cubic PTi (space group #225) / DFT (r2SCAN) / calculated band gap 0.00 eV
MnFe2 (space group Fmmm), +3% shear strain between [001] and [100] / DFT (PBEsol) / calculated band gap 0.00 eV
monoclinic HfO8TiZr2 (space group #3) / GLLB-SC / mean electron effective mass 1.25 electron masses
trigonal C3GeSi3Sn (space group #156), +1% [1-100] uniaxial strain / revPBE+D3(BJ) / density of states within about 0.2 eV of the Fermi level 0.153 states/eV per atom
monoclinic SSeSn (space group #7) / DFT (r2SCAN) / density 4.125 g/cm³ / mean distance to the nearest neighbour 2.456 Å / lattice constant a 6.629 Å / lattice constant b 8.523 Å / lattice constant c 6.648 Å / β of the conventional cell 99.97 °
monoclinic Ge2Si2Ti3V (space group #6), (010) in-plane biaxial strain of -2.4% / vdW-DF-cx / volume 14.6 Å³ per atom
B2 FeRh / DFT (PBEsol) / longitudinal speed of sound in a polycrystal 5.817 km/s / transverse speed of sound in a polycrystal 2.927 km/s / elastic Debye temperature 414.0 K
monoclinic Ge2MoSi4W2 (space group #5) / DFT (LDA) / calculated band gap 0.00 eV
Be2OSe6Sn, free-standing 2D crystal / PBE+D3 / ionization potential 5.94 eV
wurtzite InSb, +0.75% [0001]/[11-20] shear strain / RPBE / calculated band gap 0.00 eV [observed: unstrained InSb (sphalerite, F-43m): band gap = 0.17 eV (300 K, direct)]
orthorhombic AgAl (space group #59), (010) in-plane biaxial strain of +2.4% / DFT (PBEsol) / density of states at the Fermi level 0.245 states/eV per atom
beta-tin Si / DFT (PBEsol) / lattice constant a 4.766 Å / lattice constant c 2.644 Å / density 3.106 g/cm³ / mean distance to the nearest neighbour 2.473 Å / shortest distance from Si to its first shell of neighbours 2.473 Å / longest distance from Si to its first shell of neighbours 2.644 Å [observed: Si (Fd-3m): density = 2.33 g/cm³ (bulk)]
CsCl-type MgRh (space group #221) / DFT (r2SCAN) (remark: doubtful) / density of states within about 0.2 eV of the Fermi level 0.485 states/eV per atom
TaNbW2S8 (space group Cmmm), +3% shear strain between [001] and [100] / DFT (LDA) / density of states within about 0.4 eV of the Fermi level 0.439 states/eV per atom / energy relative to the unstrained cell 3.865 meV/atom / shear stress 2.187 GPa
monoclinic Al8C3Si3 (space group #8), (001) in-plane biaxial strain of -2% / DFT (PBE) / lattice constant a 18.52 Å / lattice constant b 3.094 Å / lattice constant c 7.610 Å / density 2.573 g/cm³ / mean distance to the nearest neighbour 2.136 Å / shortest distance from C to its first shell of neighbours 1.961 Å
wurtzite InN (space group #186), (0001) in-plane biaxial strain of -0.75% / PET-OMat-S+D3(BJ) (machine-learned potential) / volume 15.6 Å³ per atom [observed: unstrained InN (P63mc): volume = 15.39 Å³/atom (diffraction)]
rock-salt VC (space group Fm-3m) / SCAN / volume 8.9 Å³ per atom [observed: volume = 9.14 Å³/atom (diffraction)]
antifluorite Rb2Se (space group #225) / DFT (r2SCAN) / volume 43.5 Å³ per atom [observed: volume = 42.97 Å³/atom (diffraction)]
In2PSb (space group P-4m2) / DFT (LDA) / bulk modulus 56 GPa
ScGaAl2N4 (space group Pm) / PET-MAD-S 1.6 (machine-learned potential) / shear modulus (Hill average) 89.39 GPa / Young's modulus (Hill average) 230.5 GPa / Poisson's ratio (Hill average) 0.289 / longitudinal speed of sound in a polycrystal 8.657 km/s / transverse speed of sound in a polycrystal 4.714 km/s / elastic Debye temperature 691.7 K
orthorhombic AlGaN2 (space group #31), P = 6 GPa / DFT (PBEsol) / volume 10.6 Å³ per atom
AlCu (space group P4/mmm) / DFT (r2SCAN) / volume 13.1 Å³ per atom [observed: AlCu (C2/m): volume = 14.03 Å³/atom (diffraction)]
silver subfluoride (Ag2F) (space group #164) / DFT (PBE) / elastic constant C33 183.2 GPa / elastic constant C44 12.03 GPa / Poisson's ratio (Hill average) 0.399 / longitudinal speed of sound in a polycrystal 3.503 km/s / transverse speed of sound in a polycrystal 1.437 km/s / elastic Debye temperature 194.2 K
monoclinic GeMg2O6Si (space group #9) / HSE06@PBE / calculated band gap 5.26 eV